Calculated properties

- Si5Ge3 (P-43m): PET-MAD-S 1.6 (machine-learned potential) volume 21 Å³/atom
- pyrite-type MgTe<sub>2</sub>, (111)-plane biaxial strain: -1.5%: DFT-LDA volume 27 Å³/atom; vs measured: unstrained MgTe2 (Pa-3): volume 28.89 Å³/atom (diffraction)
- LaCuSTe (P21/c), -1.5% biaxial strain in the (010) plane: r2SCAN meta-GGA volume 23 Å³/atom; vs measured: unstrained LaCuSTe (P21/c): volume 23.46 Å³/atom (153 K, diffraction)
- rutile GeO<sub>2</sub> (P4<sub>2</sub>/mnm), (001)-plane biaxial strain: -1.5%: rigid-ion Morse (force field) volume 9 Å³/atom; vs measured: unstrained GeO2 (P42/mnm): volume 9.22 Å³/atom (diffraction)
- CdGeP<sub>2</sub> (R3m), external pressure of 12 GPa: DFT (PBEsol) volume 20 Å³/atom; vs measured: CdGeP2 (I-42d) at ambient pressure: volume 22.15 Å³/atom (diffraction)
- PbTi<sub>2</sub>SnO<sub>6</sub> (R32): DFT (PBE) volume 12 Å³/atom
- InGa3As2Sb2 (Pm), -1% biaxial strain in the (001) plane: PET-OMat-S (machine-learned potential) volume 28 Å³/atom
- antifluorite Li<sub>2</sub>Se: RPBE volume 19 Å³/atom; vs measured: volume 18.05 Å³/atom (diffraction)
- Mn<sub>2</sub>CoNi (P2/m), (001)-plane biaxial strain: -1.2%: DFT (PBEsol) volume 10 Å³/atom
- Mg<sub>3</sub>Al<sub>2</sub>N<sub>4</sub> (C2/c), uniaxial strain ∥ [001]: -1.5%: PBE+D3(BJ) volume 11 Å³/atom
- ordered W<sub>0.5</sub>Mo<sub>0.5</sub>N (P6<sub>3</sub>/mmc): DFT (PBEsol) volume 10 Å³/atom
- ordered TiSi<sub>0.5</sub>Ge<sub>0.5</sub> (Pmmm), (001)-plane biaxial strain: +1%: rev-vdW-DF2 volume 15 Å³/atom